First-principles data

r²SCAN+rVV10 predicts that a (0 1 0)-oriented Ge3O4 surface (space group Pbam) (20.9 Å thick film) has an electron affinity of 3.97 eV.

r²SCAN+D3(BJ) predicts that SiS (space group Cmc21) has a volume per atom of 22.1 Å3/atom.

rVV10 gives a Mn dopant on a Bi site (site 2 of 3) in Bi2Te (space group P-3m1) (on 1 of 24 sublattice sites) (remark: doubtful: the moment doesn't fit the electron count, so bands are partly filled on this k-mesh) a net spin magnetization integrated over the cell of 4.667 μ_B and a maximum site-projected spin moment of 4.344 μ_B.

BLYP gives a (1 1 0)-oriented Pd3Se surface (space group Cmcm) (13.6 Å thick film) a DOS within ~0.2 eV of EF of 0.603 states/eV per atom.

r2SCAN predicts that a neutral Ta-site vacancy (site 2 of 2) in NbTaAsP (space group Cc) (32-atom simulation cell, with respect to the elemental phases) has a formation energy of 3.76 eV.

PET-OMat-S (machine-learned potential) predicts that TiPtNi3Si3 (space group Cmm2) has a ΔHf of -0.43 eV/atom.

HSE06 predicts that a neutral In-on-Rh antisite in In2RhIr (space group P4/mmm) (32-atom simulation cell, with respect to the elemental phases) (remark: doubtful: it includes the strain energy of another functional's geometry) has a formation energy of 2.96 eV.

r2SCAN predicts that the (110) surface of Mg2NiAg (space group Fm-3m) (4.5 Å film) has a DOS within ~0.2 eV of EF of 0.554 states/eV per atom.

SevenNet-l3i5 (machine-learned potential) predicts that the (010) surface of Y3Si (space group Pnma) (4.5 Å film) has a surface energy σ of 0.77 J/m^2.

PBEsol predicts that a neutral Sb-on-Al antisite (next to 3 As and 1 Sb) in Al2Ga6As3Sb5 (space group Pm) (32 atoms/cell) has a computed gap between the highest occupied and lowest unoccupied levels of 0.000 eV.

r2SCAN predicts that a neutral Al-on-As antisite (next to 4 Al) in Al5GaP4As2 (space group P3m1) (36 atoms/cell) has a mean radial displacement of the defect's first coordination shell (positive outward) of 0.085 angstrom and a largest host-atom relaxation distance of 0.197 angstrom.

HSE06 predicts that neutral interstitial Au in Au3Zr (space group Pmmn) (32 atoms/cell) has a DOS within ~0.4 eV of EF of 0.318 states/eV per atom.

HSE06 gives GaAlInN3 (space group Pmn21) a computed Eg of 2.28 eV.

PBEsol predicts that a Cl dopant on a Se site (site 2 of 2) in GaY8Se4S3 (space group R-3m) (on 1 of 8 sublattice sites) has a substitution energy of 0.79 eV.

LDA gives PtCoFe4 (space group P2/m) a net spin moment of 2.17 μ_B/atom.

r2SCAN gives a P dopant on a Se site in chalcopyrite silver aluminum selenide (on 1 of 16 sublattice sites) a net spin magnetization integrated over the cell of 1 μ_B and a maximum site-projected spin moment of 0.299 μ_B.

r2SCAN gives a (0 0 1)-oriented TlO4Br surface (space group Pnma) (11.4 Å thick film) an electron affinity of 4.15 eV.

PBEsol+SOC predicts that an Ir dopant on a Si site in scheelite-type zirconium silicate (25% Ir-doped) (remark: doubtful) has a net spin magnetization integrated over the cell of 0.412 μ_B, a maximum site-projected spin moment of 0.245 μ_B and a maximum absolute m_orb over all atomic sites of 0.156 μ_B.

r2SCAN gives a (1 1 0)-oriented SnZrS4 surface (space group Imma) (5.1 Å thick film) an electron affinity of 4.66 eV.

r2SCAN gives a (010) film of Au3In5Sn (about 14 Å thick ({110} on the underlying cubic axes), with Sb for the outermost In) an E_vac − EF of 4.34 eV.

r2SCAN predicts that HfSc2Pt2Ag3 (space group Amm2) has a Hf–neighbour distance averaged over the 12 closest atoms of 2.999 angstrom.

HSE06 gives neutral H at an interstitial site in cesium manganese chloride (space group Pm-3m) (30-atom simulation cell, with respect to the elemental phases) (remark: doubtful: it includes the strain energy of another functional's geometry) a formation energy of 2.36 eV.

HSE06 gives a neutral Al-site vacancy in AlGaCu2Te4 (space group I-42m) (32 atoms/cell) a computed largest eigenvalue gap in the neighborhood of the Fermi level of 0.869 eV and a computed gap between the highest occupied and lowest unoccupied levels of 0.000 eV. Experiment gives AlGaCu2Te4 (alloy, I-42d) a band gap of 1.42 eV (nanostructure).

r2SCAN gives a (11-20)-oriented Au4LaBa surface (space group P6/mmm) (7.1 Å thick film) a surface energy σ of 0.88 J/m^2.